| compound | symmetry | theory | remark | E_f [eV/atom] | experiment |
|---|---|---|---|---|---|
| InGaO₃ | No. 155 | RPBE | - | -1.58 | - |
| In₂PAs | No. 122 | PET-OMAD-S (machine-learned potential) | - | -0.20 | - |
| Li2ZrF6 | P-31m | GGA-PBEsol | - | -3.44 | - |
| ZrW₃O₈ | No. 1 | vdW-DF-cx | doubtful: it includes the strain energy of another functional's geometry | -2.25 | - |
| Li₂AuP | No. 194 | GGA-PBEsol | doubtful: it includes the strain energy of another functional's geometry | -0.60 | - |
| TiTaSi₂ | No. 71 | GGA-PBEsol | - | -0.48 | - |
| BiSbSeTe₂ | No. 160 | PBE+D3(BJ) | - | -0.20 | - |
| Co₃RuSi₈ | No. 221 | r²SCAN | doubtful: it includes the strain energy of another functional's geometry | -0.35 | - |
| Al₅InP₆ | No. 8 | revPBE+D3(BJ) | doubtful: it includes the strain energy of another functional's geometry | -0.46 | - |
| AuInSe₂ | No. 160 | GGA-PBE | doubtful: it includes the strain energy of another functional's geometry | -0.19 | - |
| AgGaSbCl | No. 160 | GGA-PBE | - | -0.32 | - |
| CdHg₄ZnSe₃Te₃ | No. 8 | AM05 | doubtful: it includes the strain energy of another functional's geometry | -0.28 | - |
| InGa3Te4 | I422 | optB86b-vdW | doubtful: it includes the strain energy of another functional's geometry | -0.26 | - |
| BAs | No. 187 | LDA | - | 0.44 | - |
| In₂SeS | No. 160 | GGA-PBE | doubtful: it includes the strain energy of another functional's geometry | -0.52 | - |
| Li₂BiSbO₆ | No. 146 | rSCAN | - | -1.62 | - |
| B2 RuTi | No. 221 | PET-OMAD-S (machine-learned potential) | - | -0.75 | formation enthalpy = -154 kJ/mol (calorimetry) |
| LaIn₃ | No. 221 | GGA-PBEsol | - | -0.53 | formation enthalpy = -209 kJ/mol (AuCu3 type, 298 K, calorimetry) |
| ScZnInO4 | R3m | r²SCAN | doubtful: it includes the strain energy of another functional's geometry | -2.43 | - |
| SnSi | No. 160 | AM05+SOC | doubtful: it includes the strain energy of another functional's geometry | 0.20 | - |
| CoCuAl₂ | No. 123 | GGA-PBEsol | - | -0.43 | - |
| GaAlN₂ | No. 26 | GGA-PBE | doubtful: it includes the strain energy of another functional's geometry | -0.93 | - |
| Ba₂SrZr₃O₉ | No. 164 | MACE-MPA-0 (machine-learned potential) | - | -3.37 | - |
| In₂GaSn₃ | No. 119 | GGA-PBE | - | 0.08 | - |